{"formula": "potassium antimony hexafluoride", "sg": "#68", "xc": "r2SCAN meta-GGA", "ρ [g cm⁻³]": 3.44, "energy relative to competing phases [meV/atom]": -118, "energy of cohesion [eV per atom]": 3.86, "experimental value": "KSbF6 (cubic, Ia-3): density 3.457 g/cm³"}
{"formula": "NiSr2O2Cl2", "sg": "#139", "xc": "DFT (PBE)", "largest local moment [Bohr magnetons]": 0.74, "saturation magnetic polarisation Js [T]": 0.08, "absolute value of the spin polarization at EF [%]": 61, "lowest energy among non-FM spin configurations, referenced to FM [meV per magnetic atom]": 0.0}
{"formula": "LiNbO3-type lithium osmate", "sg": "#161", "xc": "r2SCAN meta-GGA", "magnetic moment [μB/atom]": 0.00}
{"formula": "HfEuN2", "sg": "#166", "xc": "r2SCAN meta-GGA", "formation energy per atom [eV per atom]": -1.76}
{"formula": "CuLi3KBr5", "sg": "#4", "xc": "r2SCAN+rVV10", "ρ [g cm⁻³]": 3.22, "energy of cohesion [eV per atom]": 3.19}
{"formula": "scandium oxide chloride", "sg": "#129", "xc": "rev-vdW-DF2", "ρ [g cm⁻³]": 3.31, "energy relative to competing phases [meV/atom]": 90}
{"formula": "PdK2TeO5", "sg": "#11", "xc": "r2SCAN meta-GGA", "formation energy per atom [eV per atom]": -1.32}
{"formula": "InCdAcO4", "sg": "#14", "xc": "r2SCAN meta-GGA", "volume [A^3/atom]": 14.4}
{"formula": "OsScSr2O6", "sg": "#87", "xc": "r2SCAN meta-GGA", "ρ [g cm⁻³]": 6.59, "energy relative to competing phases [meV/atom]": -100, "energy of cohesion [eV per atom]": 6.07}
{"formula": "AuBaTeF", "sg": "#64", "xc": "r2SCAN+rVV10", "ρ [g cm⁻³]": 8.34, "energy relative to competing phases [meV/atom]": 45, "energy of cohesion [eV per atom]": 4.46}
{"formula": "RhMn3Sc2", "sg": "#166", "xc": "r2SCAN meta-GGA", "largest local moment [Bohr magnetons]": 3.47, "saturation magnetic polarisation Js [T]": 0.27, "absolute value of the spin polarization at EF [%]": 6, "lowest energy among non-FM spin configurations, referenced to FM [meV per magnetic atom]": -195}
{"formula": "SnCu3S4", "sg": "#121", "xc": "DFT (PBE)", "formation energy per atom [eV per atom]": -0.34}
{"formula": "NbSbO", "sg": "#129", "xc": "r2SCAN meta-GGA", "largest local moment [Bohr magnetons]": 0.59, "saturation magnetic polarisation Js [T]": 0.23, "absolute value of the spin polarization at EF [%]": 40, "lowest energy among non-FM spin configurations, referenced to FM [meV per magnetic atom]": 9}
{"formula": "LiNpCu2P2", "sg": "P-3m1", "xc": "r2SCAN meta-GGA", "B0 [GPa]": 94}
{"formula": "AlAgP2Se6", "sg": "#163", "case": "gap: G0W0, wavelength: 475, thickness: 500", "xc": "r2SCAN+rVV10 with independent particles and G0W0's gap, at long wavelengths", "independent-particle refractive index in the long-wavelength limit": 2.76, "zero-frequency birefringence at the independent-particle level": 0.517}
{"formula": "FeTlS2", "sg": "#12", "xc": "r2SCAN+rVV10", "ρ [g cm⁻³]": 5.75, "energy relative to competing phases [meV/atom]": -31, "energy of cohesion [eV per atom]": 3.92, "experimental value": "FeTlS2 (raguinite): density 6.4 g/cm³"}
{"formula": "BaHgC2O6", "sg": "#14", "case": "gap: HSE06, wavelength: 589, thickness: 500", "xc": "an independent-particle absorption spectrum (r2SCAN, shifted to HSE06's gap)", "calculated blueshift of the optical absorption onset from the electronic band gap [eV]": 0.47, "polarization anisotropy of the absorption onset [eV]": 0.40, "optical absorption coefficient α at 589 nm [per μm]": 0.00, "theoretical maximum solar cell efficiency for a film 500 nm thick [%]": 0.0, "index of refraction at 589 nm": 1.71, "double refraction for 589 nm light": 0.261}
{"formula": "EuPtTlSn", "sg": "Cmc21", "xc": "r2SCAN meta-GGA", "magnetic moment [μB/atom]": 1.75}
{"formula": "Re2P", "sg": "#62", "xc": "r2SCAN meta-GGA", "volume [A^3/atom]": 13.6, "experimental value": "volume 13.62 Å³/atom (diffraction)"}
{"formula": "CdIr2B2", "sg": "#70", "xc": "DFT (PBE)", "ρ [g cm⁻³]": 12.16, "energy of cohesion [eV per atom]": 5.78, "density of states at the Fermi level [per eV per atom]": 0.14}
{"formula": "Hf4Cu2Al", "sg": "Cmmm", "xc": "r2SCAN meta-GGA", "formation energy per atom [eV per atom]": -0.18}
{"formula": "Mn2RbPPo", "sg": "#107", "xc": "a study of an altermagnet's splitting in HSE06 (with r2SCAN's k-mesh correction)", "HSE06 mean altermagnetic band splitting [eV]": 0.272}
{"formula": "AlBe3C2", "sg": "#194", "xc": "r2SCAN meta-GGA", "formation energy per atom [eV per atom]": -0.23}
{"formula": "MnGa2", "sg": "Cmmm", "xc": "r2SCAN+rVV10", "volume [A^3/atom]": 14.8}
{"formula": "AgNaS", "sg": "#216", "xc": "r2SCAN+rVV10", "S p character of the valence band edge [%]": 69, "fraction of silver d states at the valence band edge [%]": 29}
{"formula": "sodium magnesium trifluoride", "sg": "#198", "xc": "HSE06 hybrid DFT", "calculated band gap [eV]": 8.74}
{"formula": "BaB2O3F2", "sg": "Pnc2", "xc": "r2SCAN meta-GGA", "formation energy per atom [eV per atom]": -3.16}
{"formula": "AlGe2O6H", "sg": "#62", "case": "gap: G0W0, wavelength: 589, thickness: 500", "xc": "r2SCAN meta-GGA", "calculated Kane parameter Ep for the transition across the lowest direct bandgap [eV]": 0.00}
{"formula": "HgMgCeLi", "sg": "#216", "xc": "r2SCAN meta-GGA", "volume [A^3/atom]": 23.5}
{"formula": "Ho4Ba3O9", "sg": "#155", "case": "gap: HSE06, wavelength: 589, thickness: 500", "xc": "PBEsol with independent particles and HSE06's gap, where absorption reaches 1 per μm", "threshold energy hν for an absorption coefficient of 1 per micron [eV]": 4.93}
{"formula": "Sr3PbMn4O12", "sg": "Im-3m", "xc": "r2SCAN+U", "energy difference ΔE = E(AFM) − E(FM) with both states in the same structure [meV per magnetic atom]": -66.9, "change in ferromagnetic stabilization energy per 1% increase in volume [meV per magnetic atom]": 6.38, "ferromagnetic moment size normalised to that in the antiparallel configuration": 1.06, "magnitude of the change in the energy difference between parallel and antiparallel spin configurations on 1% volume expansion [meV per magnetic atom]": 6.38, "abs(ΔV/V) required for degeneracy of the parallel and antiparallel spin configurations [%]": 7.9}
{"formula": "Fe10Ti3Si7", "sg": "#139", "xc": "DFT (PBE)", "ρ [g cm⁻³]": 6.72, "energy relative to competing phases [meV/atom]": 6, "energy of cohesion [eV per atom]": 5.46, "density of states at the Fermi level [per eV per atom]": 0.17}